Q: What does DFT (PBEsol) give for orthorhombic AlCoNb (Amm2) (uniaxial strain ε = +0.5% along [010])?
A: The cell volume per atom is 13.7 Å3/atom.

Q: What does DFT (PBEsol) give for tetragonal Al₇Ni (I4/mmm) (under biaxial strain of +2.4% in the (001) plane) (remark: without LO-TO splitting)?
A: The highest phonon wavenumber at q = 0 (without LO–TO splitting) is 352 cm^-1.

Task: estimate the LAK result for tetragonal O₆SnSr₂Zr (P4/mmm) (at 9 GPa).
Answer: theoretical band-gap energy 4.06 eV

Q: What does r2SCAN meta-GGA give for tetragonal Cd₄MgS₅ (I4̄)?
A: The electron band mass is 0.19 m_0.

Experimentally, unstrained AlSb (F-43m) has a band gap of 1.6 eV.
Task: estimate the GW (G₀W₀@LDA) result for AlSb (F-43m) (-1.5% biaxial strain in the (001) plane).
Answer: theoretical band-gap energy 1.43 eV

Task: estimate the DFT-LDA result for orthorhombic Ge₄TiV (F222).
Answer: density of states N(E) averaged over approximately EF ± 0.2 eV 0.461 states/eV per atom

In experiments on NaCl (Fm-3m), the highest zone-centre phonon is 164 cm⁻¹ (film, far-infrared transmission).
Q: What does DFT (PBE) give for rock-salt NaCl (Fm-3m) (remark: doubtful; without LO-TO splitting)?
A: The highest phonon wavenumber at q = 0 (without LO–TO splitting) is 154 cm^-1.

Task: estimate the SevenNet-l3i5 (machine-learned potential) result for monoclinic GeHf₂O₈Si (C2/m).
Answer: formation energy from the elements -2.72 eV atom⁻¹

Task: estimate the rev-vdW-DF2 result for monoclinic InNbS₂Se₂ (Pm) (uniaxial strain ε = +0.75% along [001]).
Answer: density of states N(E) averaged over approximately EF ± 0.2 eV 0.193 states/eV per atom, E(ε) − E(0) 0.151 meV per atom and uniaxial tensile stress (negative in compression) 0.409 GPa

Task: estimate the DFT (PBEsol) result for a sheet of As (+3% uniaxial strain in its plane, at right angles to a shortest lattice vector).
Answer: electron band mass 0.38 m_0

Q: What does HSE06 hybrid DFT give for RbKPb2I6 (P4/mmm)?
A: The theoretical minimum vertical band gap is 1.849 eV.

Task: estimate the MACE-MPA-0+D3(BJ) (machine-learned potential) result for tetragonal CsReSe₄ (I4₁/amd).
Answer: formation energy from the elements -0.37 eV atom⁻¹

Q: What does rev-vdW-DF2 give for PAsO4 (Pnma)?
A: The theoretical minimum vertical band gap is 4.736 eV.

Q: What does r2SCAN+D3(BJ)-ATM give for monoclinic Mo₄Se₅Te₃ (Pm)?
A: The VRH shear modulus G is 30.08 GPa, the modulus of elasticity (Hill average) is 72.84 GPa and the ν_VRH is 0.211.

Q: What does DFT (PBEsol) give for hexagonal GeO₄Si (P6₃) (uniaxial strain ε = +1.5% along [0001])?
A: The unit cell dimension a is 5.047 Å, the unit cell dimension c is 9.040 Å, the crystallographic density Dx is 2.743 g/cm³, the average nearest-neighbor distance is 1.643 Å, the shortest center-to-vertex distance in the Ge coordination polyhedron is 1.734 Å and the longest Ge–X distance (X = first-shell neighbor) is 1.742 Å.

Q: What does DFT (PBEsol) give for CSi3 (P-4m2)?
A: The cell volume per atom is 14.6 Å3/atom.

Q: What does DFT (PBEsol) give for a sheet of S₂V (remark: doubtful)?
A: The density of states N(E) averaged over approximately EF ± 0.2 eV is 0.752 states/eV per atom and the largest single-site spin moment (m_max) is 0.113 μB.

Q: What does r2SCAN meta-GGA give for trigonal As₂O₆Sr (P3̄1m) (fixed CaAs₂O₆ cell)?
A: The elastic stiffness c33 is 195.6 GPa, the elastic stiffness c44 is 79.47 GPa, the ν_VRH is 0.306, the aggregate compressional wave velocity VP is 7.307 km s⁻¹, the S-wave velocity of the polycrystalline material is 3.866 km s⁻¹ and the Debye temperature from elastic constants is 569.4 K.

Task: estimate the DFT (PBE) result for NaInPI (R3m).
Answer: cell volume per atom 28.9 Å3/atom

In the lab, HfO4Ti (orthorhombic, Pbcn) shows an optical gap of 3.42 eV (film, annealed, indirect allowed transition, XPS Hf:Ti 0.38:0.62, optical absorption).
Q: What does HSE06 hybrid DFT give for tetragonal HfO₄Ti (I4̄m2) (uniaxial strain ε = -1% along [001])?
A: The theoretical band-gap energy is 3.69 eV.

Task: estimate the rev-vdW-DF2 result for trigonal Cd₂SeSnTe₂ (P3m1).
Answer: formation energy from the elements -0.36 eV atom⁻¹

Task: estimate the DFT (PBE) result for cubic PSe₃Y₄ (Pm3̄m).
Answer: formation energy from the elements -1.79 eV atom⁻¹

Task: estimate the SevenNet-0+D3(BJ) (machine-learned potential) result for rhombohedral AlCr₂O₆V (R3) (biaxially strained by +2% in the (0001) plane, cell otherwise fixed) (remark: not the ground state).
Answer: E(ε) − E(0) 10.99 meV per atom and average in-plane stress (σxx + σyy)/2 (tensile > 0) 8.557 GPa

Task: estimate the DFT (PBE) result for tetragonal Ag₂Ca₃ (P4/mbm).
Answer: cell volume per atom 29.2 Å3/atom